With PBEsol, we obtain for Ta2Cr3Ru in R-3m a volume of 13.9 Å³ per atom.

Calculations on URh2Ge2 in I4/mmm with LDA yield a volume of 16.5 Å³ per atom.

With PBEsol, we obtain for CdMg$_5$ in P$\bar{6}$2m a volume of 21.6 Å³ per atom.

Calculations on Fe$_3$Co$_4$Ga in P4/mmm with r2SCAN yield a volume of 11.5 Å³ per atom.

In experiments on CuGaO2 (Pna21), the volume is 11.90 Å³/atom (293 K, diffraction). Calculations on CuGaO2 in Pna21 with PBEsol yield a volume of 11.7 Å³ per atom.

With PBEsol+D3(BJ), we obtain for LaOH in F$\bar{4}$3m a volume of 14.5 Å³ per atom.

Calculations on Sr$_2$In$_3$GaO$_8$ in R$\bar{3}$m with MACE-MPA-0 (machine-learned potential) yield a volume of 15.1 Å³ per atom.

With PET-OMat-S (machine-learned potential), we obtain for Fe$_4$Ni$_3$Mn in Pmmm a volume of 11.1 Å³ per atom.

Calculations on Ag4Cu3Al in I4/mmm (+3.6% uniaxial strain along [001]) with SevenNet-0 (machine-learned potential) yield a volume of 15.4 Å³ per atom.

With PET-OMAD-S (machine-learned potential), we obtain for CdHgZn$_6$Te$_8$ in Cm (-1.5% axial strain in the [010] direction) a volume of 29.4 Å³ per atom.

With PET-MAD-S 1.6+D3(BJ) (machine-learned potential), we obtain for C$_{11}$H$_{15}$CuCl$_2$N$_2$O$_2$ in P1 a volume of 9.6 Å³ per atom.

Calculations on Sc$_6$Cu$_2$Ga$_3$Sn in I4mm with PBEsol yield a volume of 18.3 Å³ per atom.

With PET-MAD-S 1.6 (machine-learned potential), we obtain for TcAuF$_6$ in R$\bar{3}$ a volume of 14.4 Å³ per atom.

Experimentally, unstrained FeCo2Ga (Fm-3m) has a volume of 11.80 Å³/atom (diffraction). With r2SCAN, we obtain for FeCo2Ga in Fm-3m (+1.6% biaxial strain in the (001) plane) a volume of 11.5 Å³ per atom.

Calculations on SrPbMgH$_6$ in P3m1 with HSE06 yield a volume of 12.4 Å³ per atom.

As measured, V3Sn (P63/mmc) has a volume of 15.99 Å³/atom (diffraction). Calculations on D019 V$_3$Sn in P6$_3$/mmc with vdW-DF3-opt2 yield a volume of 15.2 Å³ per atom.

Calculations on HgInTeI in P3m1 (-0.8% biaxial strain in the (0001) plane) with optB88-vdW yield a volume of 37.0 Å³ per atom.

With r2SCAN, we obtain for Au$_8$In in I4/mmm (-0.75% axial strain in the [110] direction) a volume of 17.9 Å³ per atom.

With TPSS, we obtain for Mg$_3$OSe$_2$ in Immm a volume of 16.9 Å³ per atom.

Calculations on BaSn$_2$Te$_3$ in P$\bar{3}$m1 (+2.4% axial strain in the [0001] direction) with r2SCAN yield a volume of 36.5 Å³ per atom.

Calculations on In$_4$Al$_2$Sb$_3$As$_3$ in P$\bar{4}$m2 (biaxially strained by +1.2% in the (001) plane) with PBEsol yield a volume of 29.8 Å³ per atom.

Experiment gives unstrained InF3 (R-3c) a volume of 15.19 Å³/atom (diffraction). Calculations on InF$_3$ in R$\bar{3}$c (biaxially strained by -3% in the (0001) plane) with MACE-MPA-0+D3(BJ) (machine-learned potential) yield a volume of 14.7 Å³ per atom.

Measurements on C8H6BrN (P-1) find a volume of 12.22 Å³/atom (296 K, diffraction). With HSE06+D3, we obtain for C$_8$H$_6$BrN in P$\bar{1}$ a volume of 11.9 Å³ per atom.

With HSE06, we obtain for Ti2W10Al3Cu in Fmm2 a volume of 15.2 Å³ per atom.

With MACE-MPA-0 (machine-learned potential), we obtain for Ta$_3$Co$_3$Al$_2$ in R32 a volume of 14.5 Å³ per atom.

Calculations on Sn$_6$Ge$_7$Pb$_3$ in Pm (at p = 2 GPa) with PET-OMAD-S (machine-learned potential) yield a volume of 29.1 Å³ per atom.

Calculations on VMoS4 in C2/m with rVV10 yield a volume of 17.9 Å³ per atom.

In the lab, CH2ClI (Pna21) shows a volume of 20.71 Å³/atom (180 K, diffraction). With HSE06+D3, we obtain for CH$_2$ClI in Pna2$_1$ a volume of 21.2 Å³ per atom.

With BEEF-vdW, we obtain for GaBPAs in R3m (biaxially strained by -1.2% in the (0001) plane) a volume of 17.1 Å³ per atom.

Calculations on Ba$_4$Hf$_3$S$_{10}$ in I4/mmm with PET-MAD-S 1.6 (machine-learned potential) yield a volume of 26.0 Å³ per atom.

Experimentally, unstrained TaPt3 (Pmmn) has a volume of 15.39 Å³/atom (diffraction). With EAM (force field), we obtain for TaPt$_3$ in Pm$\bar{3}$m (biaxially strained by -2% in the (110) plane) a volume of 15.8 Å³ per atom.

Calculations on Y2Pt4PbGa in P-3m1 with SevenNet-l3i5 (machine-learned potential) yield a volume of 20.4 Å³ per atom.